Calculated properties

Ti2Ag5 (I4/mmm) (+1.5% uniaxial strain along [100]) was studied in BEEF-vdW, where its density of electronic states g(E) within roughly 0.2 eV on either side of the Fermi level equals 0.459 states/eV per atom.
Within HSE12+SOC, Hf2CuSb3 (#115) (remark: doubtful: the k-mesh, or the interpolation on it, may be too coarse) is found to have a density of electronic states g(E) within roughly 0.2 eV on either side of the Fermi level of 0.327 states/eV per atom.
Within PBEsol, Sc4SiGeSe2 (P2/m) is found to have a density of electronic states g(E) within roughly 0.2 eV on either side of the Fermi level of 0.253 states/eV per atom.
ZnZr4In5 (P4/mmm) (on the lattice of MgZr4In5) was studied in OFR2, where its density of electronic states g(E) within roughly 0.2 eV on either side of the Fermi level equals 0.580 states/eV per atom.
Ba2LuWO6 (P4/mmm) (+1% uniaxial strain along [100]) was studied in MVS, where its density of electronic states g(E) within roughly 0.2 eV on either side of the Fermi level equals 0.122 states/eV per atom.
Within HSE06, PbCoRh2 (#139) is found to have a density of electronic states g(E) within roughly 0.2 eV on either side of the Fermi level of 0.297 states/eV per atom, a DOS spin polarization near EF of -0.25 % and a largest atomic spin magnetic moment of 2.345 Bohr magnetons.
Within WC, W2NbB6 (#166) is found to have a density of electronic states g(E) within roughly 0.2 eV on either side of the Fermi level of 0.325 states/eV per atom.
Within LDA, Al2CuMo (#123) is found to have a density of electronic states g(E) within roughly 0.2 eV on either side of the Fermi level of 0.654 states/eV per atom and an average Fermi velocity of 3.189 10⁵ m/s.
GaNiMg2O6 (#146) (-1% isotropic strain within the (0001) plane) was studied in GAM, where its density of electronic states g(E) within roughly 0.2 eV on either side of the Fermi level equals 0.559 states/eV per atom, its DOS spin polarization near EF equals -87.21 % and its largest atomic spin magnetic moment equals 0.205 Bohr magnetons.
Within r2SCAN, AlInB2P4 (#156) (-3% isotropic strain within the (0001) plane) is found to have a density of electronic states g(E) within roughly 0.2 eV on either side of the Fermi level of 0.161 states/eV per atom, a strain energy of 21.24 meV atom⁻¹ and a mean in-plane normal stress in the tension-positive convention of -6.612 GPa.
Within LDA, face-centered cubic rhodium metal is found to have a density of electronic states g(E) within roughly 0.2 eV on either side of the Fermi level of 1.259 states/eV per atom, an average Fermi velocity of 6.331 10⁵ m/s, a G_VRH of 186.1 GPa, a polycrystalline Young's modulus (Hill) of 470.4 GPa, a single-crystal elastic constant C11 of 515.0 GPa and a single-crystal elastic constant C12 of 240.3 GPa. Experiment gives it a shear modulus of 153 GPa, a Young's modulus of 386 GPa (fcc), a C11 of 412.6 GPa (single crystal, 300 K) and a C12 of 194 GPa (single crystal).
Within SOGGA, Ag4Pt5Rh (#123) is found to have a density of electronic states g(E) within roughly 0.2 eV on either side of the Fermi level of 0.987 states/eV per atom.
ZnCuAgY3Mg3 (#174) was studied in SCAN, where its density of electronic states g(E) within roughly 0.2 eV on either side of the Fermi level equals 0.816 states/eV per atom.
ordered Sn0.25Si0.75 (#115) (keeping the GeSi3 lattice) was studied in LDA, where its density of electronic states g(E) within roughly 0.2 eV on either side of the Fermi level equals 0.055 states/eV per atom.
Within r2SCAN, Ca2Fe2N3 (C2/m) (-2.4% uniaxial strain along [010]) is found to have a density of electronic states g(E) within roughly 0.2 eV on either side of the Fermi level of 0.641 states/eV per atom, a strain energy of 3.156 meV atom⁻¹ and a σ (uniaxial, tension positive) of -3.392 GPa.
Within revTPSS, φ-In2Ag is found to have a density of electronic states g(E) within roughly 0.2 eV on either side of the Fermi level of 0.405 states/eV per atom.
Within r2SCAN, Al3Co4Nb (#139) (-1% isotropic strain within the (001) plane) is found to have a density of electronic states g(E) within roughly 0.2 eV on either side of the Fermi level of 0.261 states/eV per atom, a DOS spin polarization near EF of 53.31 %, a largest atomic spin magnetic moment of 0.744 Bohr magnetons, a strain energy of 2.762 meV atom⁻¹ and a mean in-plane normal stress in the tension-positive convention of -3.421 GPa.
Within PBEsol, NiIrFe4Ge2 (#115) is found to have a density of electronic states g(E) within roughly 0.2 eV on either side of the Fermi level of 0.668 states/eV per atom, a DOS spin polarization near EF of -42.94 % and a largest atomic spin magnetic moment of 2.662 Bohr magnetons.
Within r2SCAN, AlFe5V4 (#123) (remark: doubtful: the cells may be in different spin or electronic states, so their differences needn't come from the stated change) is found to have a density of electronic states g(E) within roughly 0.2 eV on either side of the Fermi level of 0.642 states/eV per atom, a DOS spin polarization near EF of 38.15 % and a largest atomic spin magnetic moment of 2.272 Bohr magnetons.
MoC (P-6m2) (on the lattice of VC) was studied in PBEsol, where its density of electronic states g(E) within roughly 0.2 eV on either side of the Fermi level equals 0.190 states/eV per atom, its average Fermi velocity equals 6.768 10⁵ m/s, its G_VRH equals 340.2 GPa, its polycrystalline Young's modulus (Hill) equals 857.0 GPa, its single-crystal elastic constant C11 equals 923.3 GPa and its single-crystal elastic constant C12 equals 391.3 GPa.
L12 Ni3Pt (#221) was studied in WC, where its density of electronic states g(E) within roughly 0.2 eV on either side of the Fermi level equals 1.654 states/eV per atom, its average Fermi velocity equals 2.521 10⁵ m/s, its DOS spin polarization near EF equals -59.88 % and its largest atomic spin magnetic moment equals 0.670 Bohr magnetons.
Within r2SCAN, cubic VSrO3 (#221) is found to have a density of electronic states g(E) within roughly 0.2 eV on either side of the Fermi level of 0.292 states/eV per atom, a DOS spin polarization near EF of 92.32 % and a largest atomic spin magnetic moment of 0.882 Bohr magnetons.
Within PBEsol, Ni4Pt5Cu (P4/mmm) is found to have a density of electronic states g(E) within roughly 0.2 eV on either side of the Fermi level of 1.370 states/eV per atom, a DOS spin polarization near EF of -40.97 % and a largest atomic spin magnetic moment of 0.739 Bohr magnetons.
BiInHg2Sr (#12) (+2% isotropic strain within the (010) plane) was studied in LAK, where its density of electronic states g(E) within roughly 0.2 eV on either side of the Fermi level equals 0.234 states/eV per atom.
Within rSCAN, FeNiAs (P-62m) is found to have a density of electronic states g(E) within roughly 0.2 eV on either side of the Fermi level of 0.544 states/eV per atom, a DOS spin polarization near EF of -21.15 % and a largest atomic spin magnetic moment of 2.824 Bohr magnetons.
Within AM05, Ni2PtRu6 (#164) (keeping the Fe6PtNi2 lattice) is found to have a density of electronic states g(E) within roughly 0.2 eV on either side of the Fermi level of 1.124 states/eV per atom.
CaTiIrAl (P4/nmm) was studied in PBEsol (remark: doubtful: the average over energy may be far from the value at the Fermi level itself, and can even change the other way), where its density of electronic states g(E) within roughly 0.2 eV on either side of the Fermi level equals 0.321 states/eV per atom.
NiAu3Mo (#15) (keeping the MoPt3Ni lattice) was studied in optPBE-vdW, where its density of electronic states g(E) within roughly 0.2 eV on either side of the Fermi level equals 0.934 states/eV per atom.
TaW2Al5 (P4/mmm) was studied in TPSS, where its density of electronic states g(E) within roughly 0.2 eV on either side of the Fermi level equals 0.678 states/eV per atom.
Within r2SCAN-L, Pt2Te3 (R-3m) is found to have a density of electronic states g(E) within roughly 0.2 eV on either side of the Fermi level of 0.276 states/eV per atom.
MoPt5Cu4 (P4/mmm) (-2% biaxial strain in the (001) plane) was studied in SOGGA, where its density of electronic states g(E) within roughly 0.2 eV on either side of the Fermi level equals 0.793 states/eV per atom.
Within LDA, tetragonal diplatinum silicide (under uniaxial strain of +2% in the [110] direction) is found to have a density of electronic states g(E) within roughly 0.2 eV on either side of the Fermi level of 0.336 states/eV per atom and an average Fermi velocity of 8.182 10⁵ m/s.